First-principles data

Crystal; Space group; System; measured; Theory; Remark; Result
orthorhombic TaVWN3; Amm2; at 3 GPa; -; LAK; -; mean density of states in a window of roughly ±0.2 eV centred on E_F 0.416 states/eV per atom
triclinic ordered Hf0.75Zr0.25O2; P1; -; -; DFT (PBEsol); -; "a 5.091 angstrom; b-axis length 5.172 angstrom; c-axis length 5.258 angstrom; ρ 9.183 g/cm³; average distance from each atom to its closest neighbor 2.070 angstrom; shortest Zr nearest-neighbour distance 2.049 angstrom"
cubic CoSi; F-43m; -; -; WC; -; "mean density of states in a window of roughly ±0.2 eV centred on E_F 0.490 states/eV per atom; avg. Fermi velocity v_F 5.826 10⁵ m/s; E − E(P213) 1069 meV atom⁻¹"
hexagonal TaP; P-6m2; at 10 GPa; TaP (I41md) at ambient pressure: band gap = 0 eV (metallic, no gap); r2SCAN+rVV10; -; theoretical E_g 0.0 eV
Bi2CrIrO6; P4mm; on the lattice of Bi2CrCoO6; -; DFT (PBEsol); -; net magnetic moment μ 0.3 μB per atom
cubic Ba2NiWO6; Fm-3m; -; -; PBE0; -; net magnetic moment μ 0.2 μB per atom
monoclinic ordered PbSe0.875Te0.125; C2/m; -; -; MACE-MPA-0 (machine-learned potential); -; average volume per atom 31 Å³/atom
trigonal ordered GaAs0.5Sb0.5; P3m1; +3% biaxial strain in the (0001) plane; unstrained GaAs0.5Sb0.5 (alloy, F-43m): band gap = 0.81 eV; rSCAN; -; theoretical E_g 0.0 eV
monoclinic HfReSe4; P2/m; -; -; DFT (LDA); doubtful: it includes the strain energy of another functional's geometry; formation enthalpy -0.7 eV per atom
monoclinic Sn2Ge2SSe3; Pm; -3% biaxial strain in the (001) plane; -; rVV10; doubtful: the gap is so narrow that the bands may be crossed or inverted; theoretical lowest direct bandgap 0.484 eV
hexagonal TaTiC2; P63mc; at 5 GPa; -; DFT (PBEsol); -; average volume per atom 12 Å³/atom
wurtzite AlP; P63mc; at 4 GPa; AlP (zincblende, F-43m) at ambient pressure: smallest direct gap = 3.63 eV (at zone centre, extrapolated to 0 K); DFT (r2SCAN); -; theoretical lowest direct bandgap 3.037 eV
trigonal TaSiCSn; P3m1; -; -; rev-vdW-DF2; -; formation enthalpy 0.7 eV per atom
tetragonal In3GaAl2Sb6; P-4m2; +2% biaxial strain in the (001) plane, other dimensions held; -; DFT (PBEsol); -; lowest zone-center optical phonon frequency (negative if imaginary) 35.17 1/cm
rhombohedral ordered CdSe0.5Te0.5; R-3m; -; -; MACE-MPA-0 (machine-learned potential); doubtful: it includes the strain energy of another functional's geometry; E − E(P4/nmm) 0.72 meV atom⁻¹
orthorhombic ordered Sn0.25Ge0.75O2; Cmmm; +1.2% uniaxial strain along [010]; -; DFT (PBEsol); -; "hole effective mass m_h* harmonically averaged over directions 1.372 m0; strain energy E_s 1.671 meV atom⁻¹; uniaxial stress σ (positive in tension) 4.682 GPa"